- CdCl2 [R-3m], sheet, 1 layer: PBE+D3(BJ) calculated electronic band gap 4.0 eV [experimental value: bulk CdCl2 (R-3m): band gap = 6.4 eV (single crystal, near-normal-incidence reflectance)]
- (010)-oriented ordered Ga0.4Al0.6P0.4As0.6 surface [Cm], slab thickness = 7.9 Å: HSE06@PBE calculated electronic band gap 1.9 eV
- LiSr3AsO6 [R-3c]: DFT-HSE06 calculated electronic band gap 4.8 eV
- GeBi2Te4 [R-3m], sheet, 2L: DFT-HSE06 calculated electronic band gap 1.0 eV [experimental value: bulk GeBi2Te4 (R-3m): optical gap = 0.23 eV (298 K)]
- Ga2LaYO6 [R32]: DFT-PBE calculated electronic band gap 3.5 eV
- ordered In0.5Al0.5P [Pmc2_1]: HSE03 calculated electronic band gap 2.1 eV [experimental value: In0.5Al0.5P (zincblende random alloy, F-43m): smallest direct gap = 2.6 eV (film, low-temperature optical absorption)]
- (010)-oriented Ge2N2O surface [Cmc2_1], slab thickness = 11.7 Å: DFT (LDA) calculated electronic band gap 1.7 eV
- WSeTe [P-3m1], sheet, 3L: HSE06@PBE calculated electronic band gap 1.1 eV